According to DFT-PBE, HfNbRu$_2$O$_8$ in #12 has a crystallographic density D$_x$ of 7.172 g/cm³, a nearest-neighbor distance averaged over all atoms of 2.009 angstrom, a unit-cell edge length a of 9.390 angstrom, a lattice parameter b of 6.317 angstrom, a cell length c of 4.696 angstrom and a lattice parameter β (conventional cell) of 90.41 °.

According to DFT-PBE, NaLaVO$_4$ in #107 (spins alternating (001) planes) has a crystallographic density D$_x$ of 5.194 g/cm³ and a nearest-neighbor distance averaged over all atoms of 2.047 angstrom.

According to DFT-PBEsol, HfSi$_2$C$_2$Sn in #156 has a crystallographic density D$_x$ of 7.057 g/cm³, a nearest-neighbor distance averaged over all atoms of 2.093 angstrom, a unit-cell edge length a of 3.121 angstrom, a cell length c of 10.53 angstrom and a d$_{avg}$ (Hf site to first-shell neighbours) of 2.801 angstrom.

According to DFT-PBEsol, half-Heusler PdMnSb in #216 has a crystallographic density D$_x$ of 8.204 g/cm³, a nearest-neighbor distance averaged over all atoms of 2.650 angstrom, a unit-cell edge length a of 6.120 angstrom and an average distance from the Pd site to its 8 nearest neighbors of 2.650 angstrom. In experiments on PdMnSb (F-43m), a = 6.285 Å.

At the rev-vdW-DF2 level, WSbI in #187 shows a crystallographic density D$_x$ of 9.925 g/cm³, a nearest-neighbor distance averaged over all atoms of 2.810 angstrom, a unit-cell edge length a of 3.367 angstrom, a cell length c of 14.74 angstrom and an average distance from the Sb site to its 3 nearest neighbors of 2.798 angstrom.

At the DFT-PBE level, CaC2-I in I4/mmm shows a crystallographic density D$_x$ of 2.194 g/cm³, a nearest-neighbor distance averaged over all atoms of 1.697 angstrom, a unit-cell edge length a of 3.895 angstrom, a cell length c of 6.398 angstrom and an average distance from the Ca site to its 10 nearest neighbors of 2.774 angstrom. Experiment gives CaC2 (I4/mmm) a density of 2.22 g/cm³ (C11 tetragonal) and a = 3.87, c = 6.37 Å (C11, CaC2 type, form stable below 480 C).

At the DFT-PBEsol level, Ag$_5$AuSn$_2$ in #38 shows a crystallographic density D$_x$ of 11.09 g/cm³, a nearest-neighbor distance averaged over all atoms of 2.904 angstrom, a unit-cell edge length a of 4.738 angstrom, a lattice parameter b of 5.939 angstrom, a cell length c of 10.36 angstrom and an average distance from the Ag site to its 12 nearest neighbors of 2.951 angstrom.

According to DFT-PBE, NaLaTi$_2$O$_6$ in #65 has a crystallographic density D$_x$ of 4.948 g/cm³, a nearest-neighbor distance averaged over all atoms of 2.086 angstrom, a unit-cell edge length a of 7.771 angstrom, a lattice parameter b of 7.774 angstrom, a cell length c of 3.929 angstrom and an average distance from the Ti site to its 6 nearest neighbors of 1.962 angstrom.

At the DFT-PBEsol level, Ag$_2$HgGeS$_4$ in #82 shows a crystallographic density D$_x$ of 5.673 g/cm³, a nearest-neighbor distance averaged over all atoms of 2.353 angstrom, a unit-cell edge length a of 5.709 angstrom, a cell length c of 11.08 angstrom and an average distance from the Hg site to its 4 nearest neighbors of 2.549 angstrom. In experiments on Ag2HgGeS4 (orthorhombic), the density is 5.629 g/cm³ (X-ray density).

According to DFT-PBEsol, TaNbS5 in I4mm has a crystallographic density D$_x$ of 3.067 g/cm³, a nearest-neighbor distance averaged over all atoms of 2.311 angstrom, a unit-cell edge length a of 6.434 angstrom, a cell length c of 11.36 angstrom and an average distance from the S site to its 2 nearest neighbors of 2.330 angstrom.

At the DFT-PBEsol level, InAs in Immm shows a crystallographic density D$_x$ of 6.978 g/cm³, a nearest-neighbor distance averaged over all atoms of 2.824 angstrom, a unit-cell edge length a of 3.983 angstrom, a lattice parameter b of 4.015 angstrom, a cell length c of 5.648 angstrom and an average distance from the As site to its 8 nearest neighbors of 3.115 angstrom. In the lab, InAs (F-43m) shows a density of 5.66 g/cm³ (given as specific gravity).

At the DFT-PBE level, hcp Fe in P63/mmc (remark: doubtful) shows a crystallographic density D$_x$ of 9.124 g/cm³, a nearest-neighbor distance averaged over all atoms of 2.405 angstrom, a unit-cell edge length a of 2.458 angstrom, a cell length c of 3.884 angstrom and an average distance from the Fe site to its 12 nearest neighbors of 2.432 angstrom. When Fe (Im-3m) is measured, the density is 7.9 g/cm³ (99.95% pure).

According to DFT-r2SCAN, In$_3$AlP$_2$As$_2$ in #38 (Amm2 order with 42% unlike pairs) has a crystallographic density D$_x$ of 4.729 g/cm³, a nearest-neighbor distance averaged over all atoms of 2.502 angstrom, a unit-cell edge length a of 4.174 angstrom, a lattice parameter b of 8.321 angstrom and a cell length c of 11.79 angstrom.

According to DFT-PBE, Co$_2$Si in #194 has a crystallographic density D$_x$ of 7.576 g/cm³, a nearest-neighbor distance averaged over all atoms of 2.311 angstrom, a unit-cell edge length a of 3.887 angstrom, a cell length c of 4.890 angstrom and a d$_{avg}$ (Co site to first-shell neighbours) of 2.488 angstrom. In experiments on Co2Si (Pnma), the density is 7.46 g/cm³ (X-ray).

At the DFT-PBEsol level, GaSbSTe2 in R3m shows a crystallographic density D$_x$ of 6.360 g/cm³, a nearest-neighbor distance averaged over all atoms of 2.782 angstrom, a unit-cell edge length a of 3.792 angstrom, a cell length c of 30.11 angstrom and an average distance from the Ga site to its 6 nearest neighbors of 2.740 angstrom.

At the DFT (LDA) level, InBiO4 in Cmcm shows a crystallographic density D$_x$ of 7.316 g/cm³, a nearest-neighbor distance averaged over all atoms of 2.020 angstrom, a unit-cell edge length a of 5.783 angstrom, a lattice parameter b of 9.199 angstrom, a cell length c of 6.618 angstrom and an average distance from the Bi site to its 4 nearest neighbors of 2.013 angstrom.

According to DFT-PBEsol, Al in #167 has a crystallographic density D$_x$ of 2.680 g/cm³, a nearest-neighbor distance averaged over all atoms of 2.802 angstrom, a unit-cell edge length a of 9.121 angstrom, a cell length c of 5.568 angstrom and an average distance from the Al site to its 4 nearest neighbors of 2.805 angstrom. When Al (fcc, Fm-3m) is measured, the density is 2.7 g/cm³.

At the DFT-PBEsol level, NbAlP$_2$ in #156 (at 12 GPa) shows a crystallographic density D$_x$ of 4.626 g/cm³, a nearest-neighbor distance averaged over all atoms of 2.320 angstrom and an average distance from the P site to its 4 nearest neighbors of 2.362 angstrom.

At the DFT-PBEsol level, ordered Nb$_{0.5}$Ta$_{0.5}$Si$_2$ in #38 shows a crystallographic density D$_x$ of 7.247 g/cm³, a nearest-neighbor distance averaged over all atoms of 2.512 angstrom, a unit-cell edge length a of 3.562 angstrom, a lattice parameter b of 3.531 angstrom, a cell length c of 14.07 angstrom and an average distance from the Nb site to its 10 nearest neighbors of 2.695 angstrom.

At the DFT-r2SCAN level, ordered Ge$_{0.5}$Si$_{0.5}$O$_2$ in #30 shows a crystallographic density D$_x$ of 5.425 g/cm³, a nearest-neighbor distance averaged over all atoms of 1.780 angstrom, a unit-cell edge length a of 4.639 angstrom, a lattice parameter b of 4.196 angstrom, a cell length c of 5.181 angstrom and an average distance from the Ge site to its 6 nearest neighbors of 1.880 angstrom.

According to DFT-PBE, HgO in #160 has a crystallographic density D$_x$ of 9.613 g/cm³, a nearest-neighbor distance averaged over all atoms of 2.298 angstrom, a unit-cell edge length a of 3.754 angstrom, a cell length c of 9.196 angstrom and a minimum pair distance r$_{min}$ around Hg sites of 2.298 angstrom. In the lab, HgO (montroydite, orthorhombic, Pnma) shows a density of 11.1 g/cm³ (277 K).

According to DFT-PBE, β-Y$_2$Si$_2$O$_7$ in #12 has a crystallographic density D$_x$ of 3.919 g/cm³, a nearest-neighbor distance averaged over all atoms of 1.755 angstrom, a unit-cell edge length a of 6.917 angstrom, a lattice parameter b of 9.065 angstrom, a cell length c of 4.780 angstrom and a lattice parameter β (conventional cell) of 102.0 °. Measurements on Y2Si2O7 (C2/m) find a density of 4.02 g/cm³ (β, theoretical (X-ray) density) and a = 6.9, b = 8.98, c = 4.72 Å (on the paper's own axes).

At the DFT-r2SCAN level, TaZrV2Si4 in Pmm2 shows a crystallographic density D$_x$ of 6.700 g/cm³, a nearest-neighbor distance averaged over all atoms of 2.515 angstrom, a unit-cell edge length a of 3.542 angstrom, a lattice parameter b of 7.208 angstrom, a cell length c of 4.721 angstrom and an average distance from the Ta site to its 12 nearest neighbors of 2.826 angstrom.

According to DFT-PBE, BaEuAl$_8$ in #65 has a crystallographic density D$_x$ of 3.733 g/cm³, a nearest-neighbor distance averaged over all atoms of 2.804 angstrom, a unit-cell edge length a of 6.305 angstrom, a lattice parameter b of 11.26 angstrom, a cell length c of 6.327 angstrom and an average distance from the Ba site to its 16 nearest neighbors of 3.512 angstrom.

At the DFT-PBEsol level, ScSr$_2$NbO$_6$ in #123 shows a crystallographic density D$_x$ of 5.170 g/cm³, a nearest-neighbor distance averaged over all atoms of 2.125 angstrom, a unit-cell edge length a of 4.027 angstrom, a cell length c of 8.100 angstrom and an average distance from the Sr site to its 12 nearest neighbors of 2.863 angstrom.

According to DFT-PBE, LaPd2P2 in I4/mmm has a crystallographic density D$_x$ of 7.724 g/cm³, a nearest-neighbor distance averaged over all atoms of 2.552 angstrom, a unit-cell edge length a of 4.218 angstrom, a cell length c of 9.999 angstrom and an average distance from the Pd site to its 4 nearest neighbors of 2.511 angstrom. In the lab, it shows a = 4.188, c = 9.857 Å.

At the DFT-r2SCAN level, LaSi in #63 shows a crystallographic density D$_x$ of 5.355 g/cm³, a nearest-neighbor distance averaged over all atoms of 2.833 angstrom, a unit-cell edge length a of 4.596 angstrom, a lattice parameter b of 11.29 angstrom, a cell length c of 3.990 angstrom and an average distance from the La site to its 7 nearest neighbors of 3.212 angstrom. As measured, LaSi (Pnma) has a density of 5.43 g/cm³ (X-ray).

At the rev-vdW-DF2 level, SbTiO$_3$ in #99 (remark: not the ground state) shows a crystallographic density D$_x$ of 5.507 g/cm³, a nearest-neighbor distance averaged over all atoms of 1.973 angstrom, a unit-cell edge length a of 3.820 angstrom, a cell length c of 4.497 angstrom and an average distance from the Ti site to its 5 nearest neighbors of 1.980 angstrom.

According to DFT-PBE, Sc$_2$AlAs$_3$ in #71 has a crystallographic density D$_x$ of 4.693 g/cm³, a nearest-neighbor distance averaged over all atoms of 2.678 angstrom, a unit-cell edge length a of 3.830 angstrom, a lattice parameter b of 5.491 angstrom, a cell length c of 11.50 angstrom and an average distance from the As site to its 6 nearest neighbors of 2.722 angstrom.

At the DFT-PBE level, B2 TiZn shows a crystallographic density D$_x$ of 6.065 g/cm³, a nearest-neighbor distance averaged over all atoms of 2.721 angstrom, a unit-cell edge length a of 3.142 angstrom and an average distance from the Zn site to its 8 nearest neighbors of 2.721 angstrom. Measurements on it find a = 3.146 Å (B2 (CsCl type)).

According to DFT (LDA), CdMgW2O8 in P2 has a crystallographic density D$_x$ of 7.649 g/cm³, a nearest-neighbor distance averaged over all atoms of 1.888 angstrom, a unit-cell edge length a of 4.801 angstrom, a lattice parameter b of 5.739 angstrom, a cell length c of 4.983 angstrom and a lattice parameter β (conventional cell) of 91.01 °.

At the DFT-PBEsol level, TaGe in Pm shows a crystallographic density D$_x$ of 12.09 g/cm³, a nearest-neighbor distance averaged over all atoms of 2.671 angstrom, a unit-cell edge length a of 7.992 angstrom, a lattice parameter b of 2.854 angstrom, a cell length c of 9.390 angstrom and a lattice parameter β (conventional cell) of 102.7 °.